DFT results

Within DFT-r2SCAN, Co3InSn2 (P6/mmm) is found to have a cell volume per atom of 17.2 A^3/atom.

Within DFT-r2SCAN, FeSn4 (P4/mmm) (no spin) is found to have a calculated E_g of 0.00 eV.

Within DFT-r2SCAN, LaAsTe (Pnma) is found to have a lowest antisite pair formation energy of 1.05 eV.

Within r2SCAN+rVV10, the (110) facet of RbCuTe2 (P21/c) is found to have a γ_surf of 0.26 J/m2.

A neutral tellurium vacancy (V_Te) in In2SnTe (R3m) was studied in r2SCAN+rVV10, where its net magnetic moment of the vacancy supercell relative to the pristine supercell equals 0.00 μ_B.

The lithium interstitial (Li_i) in MgZn2Te3 (Cc) was studied in r2SCAN+rVV10, against HSE06's band edges, where its E_C − E_D equals 0.40 eV, its acceptor level above the VBM equals 2.18 eV and its ionisation energy of the defect's deepest level with respect to the closer band edge equals 0.40 eV.

YCuGa2 (Cmmm) was studied in DFT-r2SCAN, where its cell volume per atom equals 18.3 A^3/atom.

Within DFT-r2SCAN, the hydrogen interstitial (H_i) in MnFe14Si (Cmmm) is found to have a binding energy E_b of one inserted H atom of -0.03 eV, a relaxation volume of one H interstitial of 2.2 Å^3, a change in the cell's net magnetic moment due to a single hydrogen interstitial of -0.18 μ_B and a decrease in total magnetic moment on adding one H atom of 0.18 μ_B.

Nb3N2 (R-3c) was studied in DFT-HSE06, where its mass density equals 8.35 g/cm^3 and its energy above the convex hull of competing phases equals 35 meV atom⁻¹.

Within DFT-r2SCAN, CuAl3As2Se2 (P-4m2) is found to have a calculated E_g of 1.39 eV.

Within DD-r2SCANH with spin-orbit coupling, KTaWO6 (Ima2) is found to have an offset of the lowest direct gap above the band gap computed with DD-r²SCANH of 0.20 eV.

Experimentally, YbMo6S8 (R-3) has a volume of 18.36 Å³/atom (diffraction). Within DFT-r2SCAN, YbMo6S8 (R-3) is found to have a cell volume per atom of 18.4 A^3/atom.

Mg3TiO2(BO3)2 (Pmc21) was studied in a search for hops corrected in HSE06 (with a learned potential, which alone relaxed some or all structures), where its HSE06 migration barrier of interstitial H along the lowest-energy path equals 0.079 eV.

PtSnTe (Pca21) was studied in DFT-HSE06, where its calculated E_g equals 0.16 eV.

Within DFT-r2SCAN, strontium tin oxide (R-3) is found to have a G-modulus of 50 GPa and a Young's modulus E of 132 GPa.

BaGeN2 (Pbca) was studied in DFT-HSE06, where its calculated lowest direct bandgap equals 3.80 eV.

Mn3Pd9In3Al (Pm-3m) was studied in DFT-r2SCAN, where its magnetic moment equals 0.28 μB/atom.

Within the study of a defect (r2SCAN, along one configuration coordinate), substitutional chromium on the vanadium site (Cr_V) in magnesium orthovanadate (Cmce) is found to have a full width at half height of the defect luminescence band at 300 K of 0.72 eV and a total Huang-Rhys (HR) factor of the defect centre of 12.1.

Within r2SCAN+rVV10, Cu2CdSiSe4 (Pmn21) is found to have a flatness of the equilibrium crystal habit of 1.443, a proportion of the equilibrium particle surface occupied by the dominant facet type of 42 %, a mean surface energy of the equilibrium morphology of 0.45 J/m2 and an E_form (5 nm NP) of -0.371 eV per atom.

Within DFT-r2SCAN, the (001) facet of Hf2Zr2O (C2/m) is found to have a γ_surf of 1.97 J/m2.

Within DFT-r2SCAN, Ca3HoPd4 (Im-3m) (remark: 4f levels left out) is found to have a calculated E_g of 0.00 eV.

Within DFT-r2SCAN, the (100) facet of Ta2Be3 (Cmcm) is found to have a γ_surf of 2.98 J/m2.

Within DFT-r2SCAN, BaCaGe (Pnma) is found to have a mass density of 4.15 g/cm^3, an energy above the convex hull of competing phases of -37 meV atom⁻¹ and a cohesive energy of 3.38 eV per atom.

The (131) facet of Ta4Nb2C5 (C2/m) was studied in DFT-r2SCAN, where its γ_surf equals 1.92 J/m2.